Calculated properties

orthorhombic CuGeO3 by HISS (remark: not the ground state) => largest local spin magnetic moment μ_spin 0.800 μ_B
Sr2IrRuFe2Si4 (No. 21) by DFT-LDA (remark: doubtful) => largest local spin magnetic moment μ_spin 0.000 μ_B
intermetallic TiCu7 (No. 225), in the TiIr7 lattice by HSE06 hybrid DFT (remark: doubtful) => largest local spin magnetic moment μ_spin 1.541 μ_B
Cu2InFeSe4 (I-42m) by HSE06 hybrid DFT => largest local spin magnetic moment μ_spin 3.888 μ_B
MnZn2CoSe4 (manganese zinc cobalt selenide) (No. 111), +1.5% axial strain along [001] at fixed cross-section by HSE06 hybrid DFT => largest local spin magnetic moment μ_spin 4.418 μ_B, strain-induced change in total energy 0.899 meV atom⁻¹, σ_uniaxial (tensile > 0) 0.781 GPa
alpha-O (No. 12), under an applied pressure of 1.5 GPa by Hartree-Fock => largest local spin magnetic moment μ_spin 0.732 μ_B
MnZnS2 (manganese zinc sulfide) (No. 115) by HSE06 hybrid DFT => largest local spin magnetic moment μ_spin 4.345 μ_B
MnCr2S4 (manganese chromium sulfide) (No. 2) by DFT-LDA => largest local spin magnetic moment μ_spin 4.066 μ_B [measured: MnCr2S4 (Fd-3m): ordered moment = 4.7 μB (powder, for Mn, 4.2 K, neutron diffraction)]
Ba2TiMnO6 (barium titanium manganese oxide) (No. 225), in the Ba2ZrMnO6 lattice by r2SCAN meta-GGA => largest local spin magnetic moment μ_spin 2.723 μ_B
Mn2CoAl (F-43m), +1% uniaxial strain along [001] by WC => largest local spin magnetic moment μ_spin 3.347 μ_B
VO2(R), under an applied pressure of 5 GPa by HSE12s => largest local spin magnetic moment μ_spin 0.879 μ_B
GdSnO (gadolinium tin oxide) (No. 12) by HSE06 hybrid DFT => largest local spin magnetic moment μ_spin 6.934 μ_B
Gd2CN2O2 (P-3m1) by optB88-vdW+U => largest local spin magnetic moment μ_spin 6.837 μ_B
CrAsSiO (No. 129) by r2SCAN meta-GGA (remark: doubtful: the result may have an error that comes from the set-up or the analysis) => largest local spin magnetic moment μ_spin 3.142 μ_B
TiVI6 (titanium vanadium iodide) (No. 162), in the ZrVI6 lattice by r2SCAN meta-GGA => largest local spin magnetic moment μ_spin 2.517 μ_B
CoPtF6 (cobalt platinum fluoride) (No. 148) by r2SCAN+rVV10 => largest local spin magnetic moment μ_spin 2.701 μ_B